Computed values

## Pd3CuGa2 (P4/mmm)
r²SCAN+SOC results
remark: doubtful
density of states N(E) averaged over approximately EF ± 0.2 eV: 0.386 states/eV per atom

## Y₃Ir₇Ni₂ (C2/m, no. 12), neutral vacancy on the iridium sublattice (7-fold site), simulation box of 36 atoms
vdW-DF3-opt2 results
density of states N(E) averaged over approximately EF ± 0.4 eV: 0.816 states/eV per atom

## TeAsI (P2₁/m, no. 11), ultrathin sheet, 2 monolayers
HISS+SOC results
CBM depth below vacuum: 4.4 eV

## Y₄AsPSe₂ (P2/m, no. 10), neutral vacancy on the yttrium sublattice (next to 1 As, 2 P and 3 Se), simulation box of 32 atoms
HISS results
density of states N(E) averaged over approximately EF ± 0.4 eV: 0.235 states/eV per atom

## Sn₅S₆Se₄ (C2/m, no. 12)
HSE06+D3 results
calculated Eg^dir: 1.848 eV
measured: SnS1.2Se0.8 (alloy, P-3m1): optical gap 1.71 eV (300 K, piezoreflectance)

## RhPd2Cu9 (P4/mmm), neutral Rh vacancy, 48-atom cell
WC results
density of states N(E) averaged over approximately EF ± 0.4 eV: 0.511 states/eV per atom

## (100) MgZr₂Sn surface (I4/mmm, no. 139), 4.3-Å-thick slab
HSE06 results
density of states N(E) averaged over approximately EF ± 0.2 eV: 1.157 states/eV per atom

## (001) Ba₂TaO₄ surface (I4/mmm, no. 139), 13.3-Å-thick slab
PBEsol results
vacuum work function: 2.4 eV

## KNaCdSnS4 (I-4), (100) surface, 7.0 Å film
HSE06 results
avg. NN distance rNN: 2.540 angstrom
distance between the top and bottom atomic planes of the slab: 6.230 angstrom
shortest interatomic distance d_min: 2.316 angstrom

## (001) LaPb surface (I4₁/amd, no. 141), 11.0-Å-thick slab
HSE12 results
vacuum work function: 2.9 eV

## VSnS₄ (C2/m, no. 12), ultrathin sheet, 2 monolayers
HISS results
remark: doubtful: the cells may be in different spin or electronic states, so their differences needn't come from the stated change
calculated E_gap: 0.7 eV

## MgZrAuAg (F4̄3m, no. 216), neutral vacancy on the zirconium sublattice, relative to the pure elements, supercell of 32 atoms
rSCAN results
remark: doubtful: it includes the strain energy of another functional's geometry
defect formation energy: 1.6 eV

## (112̄0) BaPdAg₂ surface (R3̄m, no. 166), 4.6-Å-thick slab
LDA results
vacuum work function: 2.5 eV

## ilmenite-type lithium niobate (R3̄, no. 148), silicon substitutional on oxygen, on 1 of 24 sublattice sites
HSE06 results
lattice parameter along the a axis: 5.330 angstrom
cell length c: 15.30 angstrom
average distance from the impurity site to the 4 nearest atoms: 2.414 angstrom
ΔV_atom/V_atom: 6.974 %

## TiNb₂As (P1, no. 1), neutral vacancy on the titanium sublattice, relative to the pure elements, supercell of 32 atoms
r2SCAN results
defect formation energy: 2.7 eV

## stannite Cu₂HgSnTe₄, germanium substitutional on tellurium, on 1 of 16 sublattice sites
HSE06 results
calculated energy separation between the highest filled and lowest empty states: 0.000 eV